Simulation summary

Ni2Cu3Al5 in P4/mmm by LDA -> density of states within about 0.2 eV of the Fermi level 0.212 states/eV per atom
Li3PSeS3 in Ama2 by PBE -> energy relative to the Cm order 2.685 meV/atom
PbSe, sheet by PBEsol -> ionization potential 4.42 eV
FeB-type TiSi in Pnma, +1% uniaxial strain along [001] by PET-OMat-S (machine-learned potential) -> volume 15.0 Å³ per atom
HfZrGe2O8 in I-4m2, -3% biaxial strain parallel to (001) by PBEsol -> static permittivity 14.7
MgGa2S2Se2 in C2 by SevenNet-l3i5 (machine-learned potential) -> shear modulus (Hill average) 18.46 GPa, Young's modulus (Hill average) 47.10 GPa, Poisson's ratio (Hill average) 0.276, longitudinal speed of sound in a polycrystal 4.002 km/s, transverse speed of sound in a polycrystal 2.227 km/s, elastic Debye temperature 253.9 K
cubic perovskite RbZnF3 by PBEsol -> lowest optical phonon at the zone centre (negative if imaginary) 116.7 cm⁻¹, mean electronic relative permittivity 2.551, long-wavelength refractive index (mean over directions) 1.597, birefringence (extraordinary less ordinary index) 0.000 [observed: refractive index 1.508 (powder, at 589 nm, grain immersion)]
Co3Ni2Si10 in R-3m, uniaxially strained by -1% along [1-100] by LDA -> density of states within about 0.4 eV of the Fermi level 0.241 states/eV per atom